Calculated properties

evGW0@PBEsol predicts that C2H4N4 in P21/c (at 1 GPa) has a calculated smallest direct gap of 7.999 eV. HSE06 hybrid DFT predicts that InS in Pnnm (+3% uniaxial strain along [100], other dimensions held) has a calculated smallest direct gap of 2.675 eV, an E<sub>strain</sub> of 0.562 meV per atom and a longitudinal stress in uniaxial tension (+) or compression (−) of 0.292 GPa. Experiment gives unstrained InS (orthorhombic, Pnnm) a smallest direct gap of 2.58 eV (single crystal, 10 K, optical absorption). HSE06 hybrid DFT predicts that keatite (SiO<sub>2</sub>) (-1.5% uniaxial strain along [001]) has a calculated smallest direct gap of 7.509 eV. Experiment gives unstrained SiO2 (P42/mnm) an optical gap of 8.75 eV (single crystal, 290 K, optical absorption threshold). TPSS predicts that Pd<sub>2</sub>AgS<sub>4</sub> in P2/m (remark: doubtful: the gap is so narrow that the bands may be crossed or inverted) has a calculated smallest direct gap of 0.448 eV. HSE06 hybrid DFT gives GeSc$_4$SnTe$_8$ in R3m a calculated smallest direct gap of 1.205 eV and an orientationally averaged effective hole mass (harmonic average) of 0.760 m_0. r2SCAN meta-GGA gives Cs<sub>2</sub>PdS<sub>2</sub> in Cmc2<sub>1</sub> (-1.2% biaxial strain in the (100) plane) a calculated smallest direct gap of 1.567 eV. GGA-PBEsol gives BaLa<sub>2</sub>CdS<sub>5</sub> in I4/mcm (on the lattice of BaLa2ZnS5) a calculated smallest direct gap of 0.996 eV. r2SCAN+D3(BJ)-ATM predicts that CaZnV<sub>2</sub>O<sub>7</sub> in C2 has a calculated smallest direct gap of 3.184 eV. mBEEF gives Na<sub>2</sub>LaScTe<sub>4</sub> in P2/m (on the lattice of Na2YScTe4) a calculated smallest direct gap of 1.377 eV. GGA-PBEsol predicts that Li<sub>2</sub>HfS<sub>2</sub>Se in C2/m has a calculated smallest direct gap of 1.194 eV. DD-RSH-CAM predicts that C13H6F4O4Te in P212121 has a calculated smallest direct gap of 4.661 eV. TPSS gives Ag2HfWO6 in R3 a calculated smallest direct gap of 2.101 eV. HSE06@PBE predicts that Zn<sub>4</sub>S<sub>2</sub>SeTe in P3m1 (-2% uniaxial strain along [0001]) has a calculated smallest direct gap of 1.241 eV. HSE06+D3(BJ) predicts that C<sub>11</sub>H<sub>17</sub>NO<sub>3</sub> in P1 has a calculated smallest direct gap of 5.694 eV. mTASK predicts that Zr4Au4AlGa3 in P-43m has a calculated smallest direct gap of 1.034 eV. vdW-DF-C09 predicts that Na<sub>2</sub>PdS<sub>2</sub> in Cmc2<sub>1</sub> has a calculated smallest direct gap of 1.358 eV. HSE06 hybrid DFT predicts that Mg<sub>2</sub>Zn<sub>3</sub>S<sub>4</sub>Te in R3m has a calculated smallest direct gap of 1.158 eV and a median energy of optical excitations of 6.954 eV. GW (G₀W₀@HSE06) predicts that ZrPt<sub>2</sub>Se<sub>6</sub> in C2/m (+2.4% biaxial strain in the (001) plane) has a calculated smallest direct gap of 1.344 eV. LAK predicts that Na<sub>2</sub>Ga<sub>2</sub>SeTe<sub>3</sub> in Fmm2 (on the lattice of In2Ga2SeTe3) has a calculated smallest direct gap of 1.202 eV. GW (G₀W₀@HSE06) predicts that La<sub>4</sub>Cu<sub>4</sub>O<sub>4</sub>SSe<sub>3</sub> in P4mm (+1.6% uniaxial strain along [110], other dimensions held) has a calculated smallest direct gap of 2.741 eV. B3LYP predicts that F in Cmce (at 4 GPa) has a calculated smallest direct gap of 6.340 eV. SG4 gives BaGe<sub>4</sub>O<sub>9</sub> in P321 (-0.8% biaxial strain in the (11-20) plane) a calculated smallest direct gap of 3.394 eV. HSE06 hybrid DFT predicts that NbRuFeIn in F-43m has a calculated smallest direct gap of 1.389 eV. HSE06 hybrid DFT gives Cu2CdSiS4 in Pmn21 (at 7.5 GPa) a calculated smallest direct gap of 2.675 eV and a median energy of optical excitations of 7.264 eV. Experimentally, Cu2CdSiS4 (orthorhombic, Pmn21) at ambient pressure has a band gap of 2.45 eV. HSE06 hybrid DFT gives Y3Ta2N5O2 in I4/mmm a calculated smallest direct gap of 1.402 eV. HSEsol gives SnO in Pmn2<sub>1</sub> (+1.8% shear strain between [001] and [010]) a calculated smallest direct gap of 2.699 eV. In experiments on unstrained SnO (P4/nmm), the smallest direct gap is 2.5 eV. HSE06 hybrid DFT predicts that PbZrO<sub>3</sub> in P2<sub>1</sub>/m (-1.2% uniaxial strain along [010]) has a calculated smallest direct gap of 4.148 eV, an E<sub>strain</sub> of 1.111 meV per atom and a longitudinal stress in uniaxial tension (+) or compression (−) of -1.706 GPa. r2SCAN meta-GGA gives BaBiSbO<sub>6</sub> in P312 (on the lattice of BaBiAsO6) a calculated smallest direct gap of 2.932 eV. r2SCANh predicts that α-SnSe in Pnma (+1.5% uniaxial strain along [001], other dimensions held) has a calculated smallest direct gap of 1.632 eV. As measured, unstrained SnSe (orthorhombic (GeS-type, Pnma)) has a smallest direct gap of 1.07 eV (single crystal, 20 K, photoreflectance). DFT-LDA gives K<sub>3</sub>AsS<sub>4</sub> in I-43m a calculated smallest direct gap of 1.719 eV. GGA-PBEsol gives NaAlS<sub>2</sub> in I-42d (on the lattice of AgAlS2) a calculated smallest direct gap of 3.960 eV. HSE06 hybrid DFT predicts that PbSi<sub>5</sub>Ge<sub>6</sub> in C222 has a calculated smallest direct gap of 0.762 eV.